With HSE06@PBE, we obtain for the (010) surface of Al2GaP2As in Imm2 (17.6 Å film) a calculated bandgap of 1.61 eV. With DFT-HSE06, we obtain for a (11-20)-oriented surface of InScO3 in R3c (5.5 Å slab) a calculated bandgap of 3.26 eV. Calculations on a (11-20)-oriented surface of α-germanium telluride in R3m (8.3 Å slab) with HSE06@PBE yield a calculated bandgap of 0.87 eV. Experiment gives bulk GeTe (R3m) an optical gap of 0.5 eV. With PBE0@PBE, we obtain for Cd5HgS6 in Cm a calculated bandgap of 2.42 eV. Calculations on Na2TaSbO6 in R-3 with DFT-PBE yield a calculated bandgap of 2.73 eV. With HSE06@PBE, we obtain for a (11-20)-oriented surface of HfSiC2 in R3m (8.3 Å slab) a calculated bandgap of 1.42 eV. With r2SCAN0, we obtain for BaSrHfTiO6 in Pmmm a calculated bandgap of 4.89 eV. With DFT-PBEsol, we obtain for a (010)-oriented surface of Sb4SeTe5 in C2/m (4.2 Å slab) a calculated bandgap of 1.13 eV. Calculations on Hf2N2S in P63/mmc with revPBE yield a calculated bandgap of 0.87 eV. Calculations on LaSi2NbO8 in I-4m2 with HSE06@PBE yield a calculated bandgap of 4.25 eV. Calculations on chalcopyrite cadmium germanium phosphide in I-42d with vdW-DF-cx yield a calculated bandgap of 0.65 eV. Experimentally, it has a band gap of 1.8 eV. Calculations on a (11-20)-oriented surface of sodium niobate in R3c (8.1 Å slab) with DFT-PBE yield a calculated bandgap of 2.90 eV. Experimentally, bulk NaNbO3 (perovskite, Pbcm) has a band gap of 3.3 eV. With HSE06@PBE, we obtain for a (11-20)-oriented surface of InGaP2 in P3m1 (8.1 Å slab) a calculated bandgap of 2.33 eV. Experiment gives bulk Ga0.5In0.5P (alloy, F-43m) a band gap of 1.9 eV (298 K, direct, random alloy (disordered Ga/In)). With HSE06@PBE, we obtain for a sheet of InSbSe3 in R3m (1 layer) a calculated bandgap of 1.16 eV. As measured, bulk InSbSe3 (α, orthorhombic) has a band gap of 1.1 eV. Calculations on a (11-20)-oriented surface of NaSnP in P63mc (7.9 Å slab) with PBE0@PBE yield a calculated bandgap of 2.21 eV. As measured, bulk NaSnP (P63mc) has a band gap of 0.95 eV (powder, diffuse reflectance). With DFT (LDA), we obtain for a freestanding sheet of In6Te3Se2S in Cm (layer number N = 1) a calculated bandgap of 0.92 eV. Calculations on a (001)-oriented surface of rock-salt magnesium oxide (6.3 Å slab) with HSE06@PBE yield a calculated bandgap of 5.07 eV. In experiments on bulk MgO (Fm-3m), the band gap is 7.8 eV (direct). With DFT-PBE, we obtain for CdMgHg2STe3 in Pm (remark: doubtful: the gap is so narrow that the bands may be crossed or inverted) a calculated bandgap of 0.04 eV. With DFT-PBEsol, we obtain for the (010) surface of Au2O3 in Fdd2 (6.4 Å film) (remark: doubtful: the gap is so narrow that the bands may be crossed or inverted) a calculated bandgap of 0.12 eV. With DFT-r2SCAN, we obtain for a (100)-oriented surface of PtNiSi2 in Pmn21 (3.5 Å slab) a calculated bandgap of 0.00 eV. Calculations on a (10-10)-oriented surface of TaW2N3 in P-62c (8.7 Å slab) with DFT-PBE yield a calculated bandgap of 0.00 eV. With HSE03, we obtain for the (11-20) surface of SnGe4SeTe4 in R3m (6.3 Å film) a calculated bandgap of 0.91 eV. Calculations on a (110)-oriented surface of rock-salt lithium hydride (14.1 Å slab) with DFT-HSE06 yield a calculated bandgap of 4.01 eV. With HSE06@PBE, we obtain for HfSSe in C2/m a calculated bandgap of 1.53 eV. With DFT-PBEsol, we obtain for a thin (10-10)-oriented layer of cadmium selenide (roughly 15 Å in thickness, outermost Se sites occupied by S) a calculated bandgap of 1.06 eV. Calculations on a (11-20)-oriented surface of NiAs-type manganese antimonide (6.1 Å slab) with DFT-PBE yield a calculated bandgap of 0.00 eV. Calculations on a (010)-oriented surface of monoclinic KO3Cl in P21/m (16.8 Å slab) with HSE06@PBE yield a calculated bandgap of 6.92 eV. In experiments on bulk KO3Cl (P21/m), the band gap is 8.0 eV (reflection and photoemission yield spectra). Calculations on SnPtS4 in P2/m with WC yield a calculated bandgap of 0.59 eV. Calculations on SnHfGe2O8 in P2 with HSE06@PBE yield a calculated bandgap of 4.11 eV. With DFT-PBEsol, we obtain for Hf2ZrTiO8 in P-42m a calculated bandgap of 3.39 eV. Calculations on a (100)-oriented surface of rutile-type silica (18.9 Å slab) with DFT (LDA) yield a calculated bandgap of 4.64 eV. As measured, bulk SiO2 (P42/mnm) has an optical gap of 8.75 eV (single crystal, 290 K, optical absorption threshold). Calculations on a thin (100)-oriented layer of LaScTe (roughly 9 angstroms thick, using the ordered phase's crystallographic axes, outermost scandium atoms replaced by tungsten) with DFT-PBE yield a calculated bandgap of 0.00 eV.